Crystal; Space group; System; Functional; Remark; Result; observed
CdZnSSe; Pmm2; -; DFT (PBE); without LO-TO splitting; top zone-centre optical mode 255 cm⁻¹; -
CoSb6Te2; P-62m; at 4 GPa; DFT-LDA; -; volume change -6.043 %; -
MnGeO3; R3c; -; r2SCAN meta-GGA; not the ground state; formation energy -1.9 eV/atom; -
cubic F6 Na3 Tl1; Fm-3m; -; DFT (PBEsol); -; electron band mass 0.62 m_0; -
tetragonal ZrO2 (zirconia); P4_2/nmc; -3% (110) biaxial strain; rigid-ion Morse (force field); doubtful; "energy difference ΔE with respect to the unstrained lattice 49.51 meV atom⁻¹; mean biaxial stress (tension positive) -25.26 GPa"; -
tetragonal Ga1 O6 Ta1 Ti1; P4_2nm; -; DFT (PBE); -; "calculated density 6.592 g/cc; avg. NN distance rNN 1.983 Å; length of lattice vector a 4.682 Å; c lattice constant 9.065 Å; average distance from the Ga site to its 6 nearest neighbors 2.017 Å"; -
zinc-blende ZnS; -; +2.4% uniaxial deformation along [111], cell otherwise fixed; DFT (PBEsol); -; "avg. NN distance rNN 2.335 Å; shortest Zn–neighbor distance in the first coordination shell 2.335 Å; longest Zn bond length in the first coordination shell 2.351 Å"; -
wurtzite CuCl; P63mc; +0.8% uniaxial strain along [1-100]; GFN1-xTB (tight binding); without LO-TO splitting; top zone-centre optical mode 255 cm⁻¹; unstrained CuCl (F-43m): highest zone-centre phonon = 173 cm⁻¹ (single crystal, 80 K, Raman)
cubic Cu1 I2 P2 Ru2; F-43m; +1% uniaxial strain parallel to [111]; DFT (PBEsol); -; DOS within ~0.4 eV of EF 0.444 states/eV per atom; -
I-AuBr; I41/amd; +3.6% shear strain between [001] and [100]; PBE+D3(BJ); -; "avg. NN distance rNN 2.438 Å; shortest Br–neighbor distance in the first coordination shell 2.434 Å; longest Br bond length in the first coordination shell 2.443 Å"; -
MgCdTe2; P3m1; -; PBE0; -; computed energy band gap 2.9 eV; -
orthorhombic-II hafnium oxide; -; -; HSE06@PBE; -; computed lowest direct band-gap energy E_dir 5.176 eV; HfO2 (phase not stated): smallest direct gap = 5.9 eV
Li4TaCo3O8; R-3m; -; DFT (PBE); -; largest single-site spin moment (m_max) 2.704 Bohr magnetons; -
orthorhombic Co1 Ni4 Si10; Immm; -3% (100) biaxial strain; AM05; -; DOS within ~0.4 eV of EF 0.202 states/eV per atom; -
orthorhombic Ba1 Hf1 O6 Sn1 Sr1; Pmmm; -; SevenNet-0 (machine-learned potential); -; lowest zone-center optical phonon frequency (negative if imaginary) -54.61 cm⁻¹; -
tetragonal Fe2 La1 P2; I4/mmm; +1.6% biaxial strain in (001), no Poisson relaxation; DFT (PBE); -; "avg. NN distance rNN 2.417 Å; shortest La–neighbor distance in the first coordination shell 3.198 Å; longest La bond length in the first coordination shell 3.348 Å"; -
rhombohedral Cd1 Hg1 Se2; R3m; -; BLYP; -; computed energy band gap 0.0 eV; -
rhombohedral Br1 N1 Na1 Ti1; R3m; +2% biaxial strain in (11-20), no Poisson relaxation; DFT (PBEsol); -; "mean Fermi velocity ⟨vF⟩ 1.753 10⁵ m/s; largest single-site spin moment (m_max) 0.745 Bohr magnetons; energy difference ΔE with respect to the unstrained lattice 5.996 meV atom⁻¹; mean biaxial stress (tension positive) 3.098 GPa"; -
orthorhombic Al1 Nb1 O6 Pb2; Pmm2; -; r2SCAN meta-GGA; -; "calculated density 8.505 g/cc; avg. NN distance rNN 2.032 Å; length of lattice vector a 3.933 Å; lattice constant b 7.817 Å; c lattice constant 4.003 Å; average distance from the Al site to its 6 nearest neighbors 1.966 Å"; -
Cu2CdZnO4; P4/mmm; -; MACE-MPA-0 (machine-learned potential); -; formation energy -0.8 eV/atom; -
monoclinic Cr1 In1 Na2 O4; C2/m; -0.75% (001) biaxial strain; DFT (PBE); -; "largest single-site spin moment (m_max) 2.840 Bohr magnetons; energy difference ΔE with respect to the unstrained lattice 1.068 meV atom⁻¹; mean biaxial stress (tension positive) -1.701 GPa"; -
cubic Al1 Se4 Ta4 Te4; F-43m; -; PET-MAD-S 1.6 (machine-learned potential); -; formation energy -0.7 eV/atom; -
monoclinic C2 Nb1 Si1; Pm; -; PET-OMAD-S (machine-learned potential); -; V/N 12 Å3/atom; -
cubic RbBr (rubidium bromide); Pm-3m; +1% (001) biaxial strain; PBEsol+D3(BJ); -; "energy difference ΔE with respect to the unstrained lattice 0.842 meV atom⁻¹; mean biaxial stress (tension positive) 0.461 GPa"; -